{"formula": "Ti₃TaNb₂Ru₆", "sg": "P3̄m1", "xc": "r2SCAN", "average volume per atom [Å^3/atom]": 15.1}
{"formula": "CoS₂", "sg": "Pa3̄", "xc": "PBEsol", "average volume per atom [Å^3/atom]": 13.1, "lab value": "volume = 14.16 Å³/atom (295 K, diffraction)"}
{"formula": "NbSn₃S₈", "sg": "C2/m", "xc": "optB88-vdW", "average volume per atom [Å^3/atom]": 23.0}
{"formula": "BaPdO₃", "sg": "P6₃mc", "xc": "HSE06", "average volume per atom [Å^3/atom]": 15.1}
{"formula": "Ni₄Cu₂Ag₂In₃Sn", "sg": "Imm2", "xc": "PBEsol", "average volume per atom [Å^3/atom]": 17.0}
{"formula": "BaCaLaN₂", "sg": "P2/m", "xc": "vdW-DF2", "average volume per atom [Å^3/atom]": 26.4}
{"formula": "CrWB₈", "sg": "Pmmm", "xc": "MACE-MPA-0 (machine-learned potential)", "average volume per atom [Å^3/atom]": 8.1}
{"formula": "Bi7Sb", "sg": "R3m", "xc": "r2SCAN", "average volume per atom [Å^3/atom]": 36.3}
{"formula": "HfZrMo₄O₁₆", "sg": "Pm", "xc": "r2SCAN", "average volume per atom [Å^3/atom]": 18.0}
{"formula": "K₃H₂Cl", "sg": "P3̄m1", "xc": "HSE06", "average volume per atom [Å^3/atom]": 26.1}
{"formula": "LaYCu₂Hf₄N₈", "sg": "Amm2", "xc": "r2SCAN", "average volume per atom [Å^3/atom]": 12.3}
{"formula": "C54 TiGe₂", "sg": "Fddd", "xc": "LDA", "average volume per atom [Å^3/atom]": 15.3, "lab value": "volume = 15.97 Å³/atom (diffraction)"}